A sheet of As<sub>4</sub>Se<sub>5</sub>S was studied in r2SCAN, where its calculated band gap equals 2.11 eV.

Within PBEsol, the neutral point defect V<sub>Cd</sub> in rhombohedral MgCdSn<sub>2</sub>O<sub>6</sub> (R3) (40-atom cell) is found to have a net spin moment of the cell of 2 μB and a largest spin moment on one atom of 0.236 μB.

CsCl-type ScRu(110) (18.2 Å film) was studied in PW91, where its work function equals 4.12 eV.

Within HSE06@PBE, a sheet of monoclinic Hf<sub>3</sub>ZrS<sub>8</sub> (P2/m) (2 layers) is found to have an ionization energy of 6.88 eV.

Within r2SCAN, orthorhombic BaZnF<sub>4</sub> (Cmc2<sub>1</sub>) is found to have a lattice constant a of 4.212 Å, a lattice constant b of 14.50 Å, a lattice constant c of 5.822 Å, a density of 5.206 g/cm³, a mean distance to the nearest neighbour of 2.107 Å and a shortest distance between two atoms of 1.964 Å. In the lab, it shows a = 4.191, b = 14.513, c = 5.836 Å (10 K, diffraction, on the paper's own axes).

Within PBE, hexagonal Mn<sub>3</sub>Sn (P6<sub>3</sub>/mmc) (remark: doubtful) is found to have a density of states within about 0.2 eV of the Fermi level of 0.865 states/eV per atom and a spin polarisation near the Fermi level of 8.22 %.

LuScGeSiO7 (P1) was studied in PBE (remark: doubtful: it includes the strain energy of another functional's geometry), where its energy of mixing from Sc2GeSiO7 and Lu2GeSiO7 in the Cm structure equals -1.427 meV/atom.

The neutral point defect Ni<sub>Al</sub> (site 3 of 4) in rhombohedral NiCu<sub>2</sub>Al<sub>4</sub> (R3m) (28-atom cell) was studied in PBE, where its density of states within about 0.4 eV of the Fermi level equals 0.466 states/eV per atom.

A-La<sub>2</sub>O<sub>3</sub>(10-11) (11.8 Å film) was studied in PBEsol, where its mean distance to the nearest neighbour equals 2.275 Å, its distance between the film's outermost nuclei equals 11.23 Å and its shortest distance between two atoms equals 2.183 Å.

Within PBE, the neutral point defect V<sub>As</sub> in orthorhombic Nb<sub>2</sub>AsP (Imm2) (under +2% of biaxial strain in the (001) plane ({001} on the underlying tetragonal axes), 36-atom cell) is found to have a mean outward shift of the defect site's first shell of neighbours of 0.005 Å and a largest shift of a host atom of 0.068 Å.

The (001) surface of CoP (Pnma) (13.7 Å film) was studied in PBEsol, where its surface energy equals 1.78 J/m2.

Within r2SCAN, Sn substituting for In in a sheet of InSe (1 in 16) is found to have a work function of 4.50 eV.